tetragonal GaIrMg in I4mm, #107 / HISS (remark: doubtful: differences from other cells or methods may come from unequal k-meshes, smearings or other settings) / lowest ω$_{opt}$(Γ) (< 0 if imaginary) 179.1 cm⁻¹
orthorhombic AlBAsSb in Pmm2, #25, biaxial ε$_{∥}$ = +1%, (001) plane / r2SCAN meta-GGA / mean atomic volume 21.1 A^3/atom
tetragonal Al$_{5}$ScN$_{6}$ in P$\bar{4}$m2, #115, biaxial ε$_{∥}$ = +1.6%, (110) plane / PET-MAD-S 1.6 (machine-learned potential) / orientation-averaged phonon thermal conductivity at 300 K 105.2 W/(m·K) / κ$_{lat}$ ⊥ c at 300 K 128.8 W/(m·K) / lattice thermal conductivity parallel to c (300 K) 58.04 W/(m·K) / isotopically pure lattice thermal conductivity κ$_{pure}$ at 300 K, averaged over x, y and z 105.3 W/(m·K)
CdI2-type hafnium(IV) selenide, [0001] axis strained by +1%, remaining dimensions unchanged / LDA (VWN) / calculated lowest direct bandgap 1.319 eV [observed: unstrained HfSe2 (1T, P-3m1): smallest direct gap = 2.02 eV (reflectivity)]